VPt (P4/mmm): calculated and measured properties

Volume
- calculated, BEEF-vdW: 14.38 Å³/atom
- calculated, vdW-DF3-opt1: 13.88 Å³/atom
- calculated, PBEsol: 13.78 Å³/atom
- calculated, OFR2: 13.85 Å³/atom
- calculated, LDA: 13.47 Å³/atom
- calculated, HSE06: 13.82 Å³/atom
- calculated, MS2: 13.87 Å³/atom
- calculated, MACE-MPA-0 (machine-learned potential): 14.25 Å³/atom
- calculated, optB88-vdW: 14.36 Å³/atom
- calculated, PBE: 14.27 Å³/atom
- calculated, TM: 13.91 Å³/atom
- calculated, r2SCAN: 14.04 Å³/atom
- calculated, optB86b-vdW: 14.02 Å³/atom
- calculated, vdW-DF2: 15.4 Å³/atom
- measured: 14.08 Å³/atom (diffraction)

Lattice constant a
- calculated, PBEsol: 2.671 Å
- calculated, r2SCAN: 2.685 Å
- measured: 2.694 Å (diffraction)

Lattice constant c
- calculated, r2SCAN: 3.887 Å
- calculated, PBEsol: 3.861 Å
- measured: 3.88 Å (diffraction)